formula	symmetry	case	observed	functional	remark	result
TiV2Ga4	I4/mmm	-	-	HSE06	-	wavenumber of the lowest-lying optical phonon at the Brillouin zone centre (negative if imaginary) 104.4 cm-1
KCoO2	P4/nmm	-	volume = 14.36 Å³/atom (diffraction)	PET-OMat-S (machine-learned potential)	not the ground state	average volume per atom 14.9 Å3/atom
Mg3Zn3S2Te4	P1	-	-	PBEsol	-	transverse acoustic velocity vT in polycrystalline form 2.047 km s⁻¹; Debye temperature derived from elastic moduli 228.1 K
Ni2CuAuSn8	I4/mmm	-	-	LDA (VWN)	doubtful: it includes the strain energy of another functional's geometry	NiCuSn4–NiAuSn4 mixing energy (P4/mmm endmembers as reference) 3.793 meV atom⁻¹
BaSe	P63/mmc	-	-	r²SCAN	-	wavenumber of the lowest-lying optical phonon at the Brillouin zone centre (negative if imaginary) 74.16 cm-1; average lattice thermal conductivity at room temperature 4.815 W m⁻¹ K⁻¹; κL (⊥ c, 300 K) 4.506 W m⁻¹ K⁻¹; κL along the c axis at room temperature 5.432 W m⁻¹ K⁻¹; lattice thermal conductivity (κxx + κyy + κzz)/3 at room temperature with one isotope per element 4.920 W m⁻¹ K⁻¹
GaBP2	P-4m2	-1.6% uniaxial strain along [100]	-	PBEsol on HSE06 bands+SOC	doubtful	μe along the stress axis at room temperature 1078 cm² V⁻¹ s⁻¹; p-type carrier mobility at room temperature (orientational average) 796.8 cm² V⁻¹ s⁻¹; μh along the stress axis at room temperature 1527 cm² V⁻¹ s⁻¹; 300 K mobility of holes averaged over directions perpendicular to the stress 431.8 cm² V⁻¹ s⁻¹
ordered Hg0.4Cd0.6S0.8Se0.2	R3m	+1% biaxial strain in the (0001) plane	-	HSE06	-	average volume per atom 26.7 Å3/atom
Cd2HgZnS4	Cm	-	-	HSE06	-	ρ_calc 5.329 g/cm3; mean NN distance 2.451 angstrom; a-axis lattice constant 13.56 angstrom; b-axis lattice constant 4.075 angstrom; c lattice constant 7.083 angstrom; cell angle beta (conventional cell) 99.86 °
Zr4AuGe	I422	-	-	WC	-	average DOS within approximately ±0.2 eV of the Fermi level 1.185 states/eV per atom
Sc6Pd3LiAg2	Immm	-	-	r²SCAN	-	Li–neighbour distance averaged over the 8 closest atoms 2.896 angstrom
Ca2CdSbBi	Cmc21	-	-	PBEsol	-	wavenumber of the lowest-lying optical phonon at the Brillouin zone centre (negative if imaginary) 38.54 cm-1
Si3GeSn2	I-4m2	+2% biaxial strain in the (001) plane	-	r²SCAN	-	calculated minimum direct band gap 0.224 eV
Ca3SnPb2Te6	C2/m	-	-	PET-OMat-S (machine-learned potential)	-	average volume per atom 33.8 Å3/atom
Pd3TeSe	R3	-	-	PBEsol	-	average volume per atom 19.5 Å3/atom
Sc2WMo	P4mm	-	-	PBEsol+DMFT	-	highest long-lived on-site d-electron moment in the paramagnetic (PM) phase 0.073 μ_B; largest instantaneous d-shell magnetic moment 1.729 μ_B; mass enhancement m*/m 1.023
Al2TaC3	P-3m1	+1% biaxial strain in the (10-10) plane	-	HSE06	-	calculated band-gap energy 0.00 eV
BeMg3Se2Te2	Pmm2	-	-	r²SCAN	-	formation energy -1.05 eV per atom
SnSi11	Pmm2	-	-	HLE17	-	calculated band-gap energy 1.03 eV
YNbO4	P2/c	+2.4% uniaxial strain along [100], other dimensions held	unstrained YNbO4 (C2/c): optical gap = 4.4 eV (luminescence excitation spectrum)	HSE06	-	calculated band-gap energy 5.03 eV
ordered In0.375Ga0.625P0.25As0.75	R3m	at 2 GPa	-	r²SCAN+D4	-	average volume per atom 23.3 Å3/atom
DyMn2Si2	I4/mmm	-	-	MACE-MPA-0 (machine-learned potential)	-	formation energy -0.67 eV per atom
Cu2ZnBr4	P-42m	-	-	r²SCAN	-	formation energy -0.74 eV per atom
RbScGeBr6	P312	-	-	PET-OMat-S (machine-learned potential)	-	average volume per atom 38.0 Å3/atom
TlAlCl2F4	C2/m	-	-	HSE06	-	calculated minimum direct band gap 3.083 eV